Computed values

- MgLaNi2P2 [P-3m1]: OFR2 DOS within ~0.2 eV of EF 0.495 states/eV per atom
- Na2Nb2Se3S [P3m1]: PBEsol effective mass of electrons 0.52 m0
- Zr4Rh4Sb3As [P-43m]: r2SCAN heat of formation -1.1 eV/atom
- Sc9In2GaN3 [P-3m1]: PET-OMat-S (machine-learned potential) V/N 18 Å³/atom
- NpGe3 [P4/mmm]: PET-OMat-S (machine-learned potential) V/N 19 Å³/atom
- Na3InCl6 [R3], at 3 GPa: HSE06 theoretical bandgap energy 5.4 eV
- ordered SnS0.2Te0.8 [R-3m], +2% biaxial strain in the (10-10) plane: r2SCAN V/N 31 Å³/atom
- TiZr3SSe7 [P3m1]: rVV10 heat of formation -1.3 eV/atom
- NiOBr [Pmmn], on the lattice of TiOBr: r2SCAN+rVV10 bulk modulus K 21 GPa
- Ag2InBi3 [Amm2]: PBEsol V/N 26 Å³/atom
- CBr2OS [P2_1/c]: r2SCAN+D3(BJ) lowest zone-center optical phonon frequency (negative if imaginary) 29.08 cm⁻¹, ⟨ε∞⟩ 3.384, direction-averaged n(0) 1.840
- Sr2PtIn3Ga4 [P-4m2]: HSE06 (remark: doubtful) DOS within ~0.2 eV of EF 0.289 states/eV per atom
- TaMoCN [P6_3mc], P3m1 order with 25% unlike pairs: PBEsol V/N 11 Å³/atom
- Lu3NbO7 [Pnma]: mBEEF (remark: doubtful) effective mass of electrons 2.35 m0
- β-Li3TaO4 [C2/c]: HSE06 theoretical bandgap energy 6.2 eV; vs expt.: smallest direct gap = 4.85 eV (diffuse reflectance)
- Fe3Al2 [Fdd2], -0.8% biaxial strain in the (010) plane: PBEsol magnetic moment per atom 1.2 μB per atom